Computed values

MACE-MPA-0 (machine-learned potential) gives In3Ga3N4Sb2 (space group Cm) a volume of 18.7 Å^3/atom. MACE-MPA-0 (machine-learned potential) predicts that rock salt cesium fluoride (space group Fm3̄m) (remark: without LO-TO splitting) has a maximum zone-center phonon frequency (no LO-TO splitting) of 104 cm^-1. When CsF (Fm-3m) is measured, the highest zone-centre phonon is 127 cm⁻¹ (film, far-infrared transmission). r²SCAN gives a 2D sheet of CeLaTe₆ (-0.5% biaxial strain in its plane) (remark: doubtful) a net magnetization of 0.10 μB per atom. DFT-LDA gives Sn3Si5 (space group P-43m) a C44 of 54.34 GPa, a ν (Hill average) of 0.243, an empirically predicted hardness H_V of 6.635 GPa, a speed of sound (longitudinal, polycrystalline) of 5.572 km/s, an isotropic aggregate V_S of 3.246 km/s and a Debye temperature from elastic constants of 368.0 K. GGA-PBEsol predicts that WPtTe4 (space group P-3m1) has a ρ of 9.838 g/cm³, an average nearest-neighbour interatomic distance of 2.705 Å, a unit cell dimension a of 3.848 Å, a c of 11.71 Å and a mean bond length between the W site and its 6 nearest neighbours of 2.759 Å. GGA-PBE gives Cu₆RuPdN₂ (space group P4/mmm) a volume of 11.7 Å^3/atom. rSCAN predicts that VTeClBr (space group Imm2) has a net magnetization of 0.46 μB per atom. GGA-PBEsol gives Mg₄ReN₄ (space group P4̄3m) (-1.5% biaxial strain in the (001) plane) an average DOS within approximately ±0.2 eV of the Fermi level of 0.548 states/eV per atom, a spin polarisation in the vicinity of the Fermi level of 37.95 %, a largest atomic spin magnetic moment of 1.102 μ_B, a strain energy E_s of 4.869 meV per atom and an average in-plane normal stress (+ tensile, − compressive) of -4.117 GPa. r²SCAN gives TiNbCu₄ (space group Amm2) (-1% biaxial strain in the (001) plane) a computed bandgap energy of 0.00 eV. DFT-LDA gives SnGe (space group P6₃mc) (remark: doubtful: it includes the strain energy of another functional's geometry) a relative total energy (R3̄m phase taken as zero) of -64.10 meV per atom. r2SCAN+D3(BJ) gives TlAlNP (space group R3m) (at 3 GPa) (remark: doubtful) a mean carrier speed at the Fermi energy of 8.877 10⁵ m/s. GGA-PBEsol predicts that KBSi2O6 (space group P212121) (+3% uniaxial strain along [001], other dimensions held) has a strain energy E_s of 4.984 meV per atom and an applied uniaxial stress (σ > 0 for tension) of 4.324 GPa. LAK gives HfTi₃S₈ (space group P4̄m2) an average electron effective mass of 0.21 m_e. GGA-PBEsol gives BaCrSb₂ (space group I4/mmm) (at 6 GPa) a net magnetization of 0.00 μB per atom. r²SCAN predicts that a 2D sheet of rubidium fluoride (RbF) has a computed bandgap energy of 5.54 eV. GGA-PBE gives Ho₂Co₆Zn₉Ge₂ (space group R3̄m) a volume of 14.8 Å^3/atom.